Within PBEsol, a neutral Hg interstitial in trigonal Hg5ZnS6 (space group P3m1) (36-atom cell, from the pure elements) is found to have a formation energy of 1.4 eV.

Experimentally, La2O3 (P-3m1) has a formation enthalpy of -1792 kJ/mol (powder, 298.15 K, assessed combustion and solution calorimetry). Within HSE06, rhombohedral La2O3 (lanthana) (space group R-3c) is found to have a formation energy of -3.5 eV atom⁻¹.